GaSe, two-dimensional (2D) nanosheet, at the lattice parameters of GaTe by GLLB-SC → computed smallest direct gap 1.796 eV
rhombohedral VNiSi4 (R-3m) by MACE-MPA-0 (machine-learned potential) (remark: without LO-TO splitting) → highest zone-center phonon 315 cm-1
rhombohedral Li4Ag2ZnGe (R3m) by PBE+D3(BJ) (remark: doubtful: it includes the strain energy of another functional's geometry) → formation energy -0.31 eV/atom
cubic CsGeI3 (Pm-3m) by rVV10+SOC → computed band gap 0.40 eV [observed: CsGeI3 (R3m): band gap = 1.6 eV]
SnGe3Se3Te (Pm), -4.5% biaxial strain in the (001) plane by rev-vdW-DF2 → volume 24.5 Å³/atom
PtNiCu3 (R3m) by DFT (PBEsol) → magnetic moment 0.09 μB/atom
monoclinic ScAlGa2O6 (Cm) by PBEsol0 → computed band gap 5.49 eV
W3MoS7Te, two-dimensional (2D) nanosheet, biaxial strain ε∥ = +2.4% by HSE06@PBE → computed smallest direct gap 1.879 eV
HfCl4 (P2/c), +1% uniaxial strain along [001], other dimensions held by GLLB-SC → computed band gap 6.27 eV
rhombohedral MnZnO3 (R32), (0001) plane strained biaxially by -1.5% by DFT (PBEsol) → volume 9.4 Å³/atom
orthorhombic SnGeSi2O8 (Cmmm), pressure: 15 GPa by MACE-MPA-0 (machine-learned potential) → volume 9.0 Å³/atom
MgSn2O3, two-dimensional (2D) nanosheet by HSE06@PBE → ionization potential 5.55 eV
orthorhombic FeSb2S4 (Pnma), pressure: 3 GPa by HSEsol (remark: doubtful) → computed band gap 1.33 eV
orthorhombic MoCr2Si6 (C222), under biaxial strain of -2.4% in the (001) plane, other dimensions fixed by PET-OMAD-S+D3(BJ) (machine-learned potential) → energy relative to the unstrained cell 23.98 meV/atom, mean in-plane stress, positive in tension -14.55 GPa
Si2N2O (Cmc21), -2% biaxial strain in the (001) plane by GW (G0W0 from PBE) → computed smallest direct gap 7.453 eV
rhombohedral Zn2SSe (R3m) by MACE-MPA-0 (machine-learned potential) → formation energy -0.76 eV/atom
monoclinic AuAsP2Se7 (C2) by r2SCAN+rVV10 → electron effective mass 0.40 m_e
rhombohedral Li2MnV3O8 (R3m), pressure: 2 GPa by PW91 → electron effective mass 1.69 m_e
tetragonal HfTi6N7 (I4/mmm), (001) plane strained biaxially by -1% by r2SCAN meta-GGA → computed band gap 0.00 eV
rhombohedral Mn2P2S3Se3 (R3) by rev-vdW-DF2 → computed band gap 0.79 eV
MoC (P63/mmc), at 10 GPa by DFT (PBE) → volume 10.2 Å³/atom
rhombohedral InGaSe2 (R3m), +1.5% strain applied along the [1-100] axis by r2SCAN+D3(BJ) → energy relative to the unstrained cell 1.331 meV/atom, uniaxial stress, positive in tension 1.075 GPa
tetrataenite (NiFe) by DFT-LDA → volume 10.4 Å³/atom [observed: volume = 11.49 Å³/atom (diffraction)]
orthorhombic Na2YMnF7 (Imma) by PBE+U → magnetic moment 0.00 μB/atom